CeC3O6H3 [R3m], neutral O vacancy (3-fold site), 26-atom cell / DFT-r2SCAN / electronic DOS in a window of about ±0.4 eV centered on the Fermi energy 0.153 states/eV per atom / spin polarization around the Fermi energy 89.28 % / total magnetic moment per cell 2 Bohr magnetons / highest spin moment of any atom 0.967 Bohr magnetons
Ag2Cu2TeO6 [C2/m], (010) surface, 8.8 Å film / DFT-HSE06 (remark: not the ground state) / calculated energy band gap 2.11 eV
intermetallic YNiAl4 [P2_1/m], neutral Y-site vacancy, supercell size: 24 atoms, reference: pure elements / optB88-vdW (remark: doubtful: it includes the strain energy of another functional's geometry) / formation energy 2.96 eV
Ti3VS8 [Immm] / DFT-PBEsol (remark: doubtful: the cell and its end members may not have kept one structure) / ΔH_mix relative to TiS2 (P42/mnm) and VS2 (P42/mnm) 13.51 meV atom⁻¹
ordered Hf0.375Zr0.5Ti0.125N [R-3m] / HISS / electronic DOS in a window of about ±0.4 eV centered on the Fermi energy 0.274 states/eV per atom
CaAu4Cd2 [I4/mmm] / v2-sregTM / electronic DOS in a window of about ±0.2 eV centered on the Fermi energy 0.282 states/eV per atom
intermetallic RhPt4Al5 [P4/m], (101) surface, 8.5 Å thick layer / DFT-PBEsol / electronic DOS in a window of about ±0.2 eV centered on the Fermi energy 0.397 states/eV per atom
intermetallic Ta5NbMo6 [Immm], neutral Nb-on-Ta antisite (site 2 of 3), supercell size: 24 atoms, reference: pure elements / DFT-r2SCAN / formation energy 0.12 eV
intermetallic Pd4Ag3Ga [I4/mmm], (100) surface, 8.3 Å thick layer / DFT-PBEsol / electronic DOS in a window of about ±0.2 eV centered on the Fermi energy 0.307 states/eV per atom
Cs2CuBrCl6 [I4/mmm], (100) surface, 11.2 Å film / DFT-r2SCAN / electron affinity χ 6.18 eV
intermetallic WPt12 [Im-3], neutral interstitial C, supercell of 26 atoms, under tungsten-rich conditions / r2SCAN+SOC (remark: doubtful: it includes the strain energy of another functional's geometry) / formation energy 1.96 eV
Sc2KRbAs2O [I4mm], (100) surface, 6.5 Å thick layer / DFT-r2SCAN / surface formation energy 0.97 J m-2
intermetallic IrRhCoCu [P3m1] / PET-OMat-S (machine-learned potential) / min. optical phonon freq. at Γ (imag. as negative) 78.29 1/cm
NbRhPtPd [I-4m2], neutral Rh vacancy, 32-atom cell / r2SCAN+SOC / electronic DOS in a window of about ±0.4 eV centered on the Fermi energy 0.635 states/eV per atom
chalcopyrite GaAgS2 [I-42d], Te-for-Ag substitution, 25% Te substitution / WC / total magnetic moment per cell 0.919 Bohr magnetons / highest spin moment of any atom 0.240 Bohr magnetons
anticotunnite Cs2S, (010) surface, 13.2 Å thick layer / DFT-HSE06 / mean nearest-neighbour (NN) spacing 3.354 Å / z_max − z_min of the slab's atomic positions 11.94 Å / shortest interatomic contact 3.286 Å
CuInTe2 [I-42d], Sb substituting for In, 1 in 8 / DFT-r2SCAN / energy of substitution 1.84 eV
ScSeS [P2_1], (100) surface, 11.0 Å thick layer / DFT-HSE06 (remark: doubtful: the cell's symmetry or starting geometry may have kept it from a lower structure) / workfunction 4.46 eV
YAlO3 [Pmc21], (110) surface, 11.8 Å film / DFT-r2SCAN / electron affinity χ 1.97 eV
intermetallic Y2RuIr3Ga4 [P-4m2] / DFT-r2SCAN / unit-cell edge length a 4.294 Å / cell length c 9.777 Å
intermetallic Zr4Ag [I4/m], (110) surface, 15.1 Å thick layer / TM / workfunction 3.43 eV
magnesium scandium platinum silicide (MgScPt4Si2) [Amm2], neutral Si-site vacancy (6-fold site), supercell size: 24 atoms, reference: pure elements / PET-MAD-S 1.6 (machine-learned potential) / formation energy 2.43 eV
Ba3V2O8 [R-3m], Zr substituting for Ba (6-fold site), 16.7% Zr / r2SCAN+D3(BJ)-ATM / total magnetic moment per cell 2 Bohr magnetons
intermetallic Sr2CaCu2 [P4/mbm], Cd-for-Ca substitution, on 1 of 6 sublattice sites / PET-MAD-S 1.6 (machine-learned potential) / energy of substitution -0.48 eV
tin oxide (Sn3O4) [P2_1/c] / HSE06+D3(BJ) / calculated largest energy gap near the Fermi level 2.519 eV / calculated highest occupied to lowest unoccupied eigenvalue gap 2.519 eV; vs observed: Sn3O4 (P21/c): band gap = 2.46 eV (powder, nanostructure, UV-vis diffuse reflectance)
TlHClBr [Cm], (010) surface, 10.0 Å thick layer / DFT-HSE06 / electron affinity χ 2.13 eV
Sn2HfSiO8 [Immm] / SevenNet-l3i5 (machine-learned potential) / vt (polycrystal) 3.594 km/s / θD from the mean sound velocity 529.4 K
magnesium manganese chloride (Mg2MnCl6), neutral Cl-site vacancy (next to 1 Mg and 2 Mn) in a sheet, 27-atom simulation cell / DFT-r2SCAN / total magnetic moment per cell 14 Bohr magnetons / highest spin moment of any atom 4.571 Bohr magnetons
Sn4SSe7 [Cm], sheet, 1 layer / r2SCAN-L (remark: doubtful) / ionization potential 6.12 eV
CaSrNI [P-6m2] / DFT-r2SCAN / unit-cell edge length a 3.906 Å / cell length c 15.03 Å
potassium lanthanum manganese oxide (KLa2MnO5) [Immm] / r2SCAN+rVV10 / E_form -2.94 eV atom⁻¹
NpFe2Si2 [I4/mmm], (100) surface, 3.9 Å film / N12 / net magnetic moment μ 0.17 μB per atom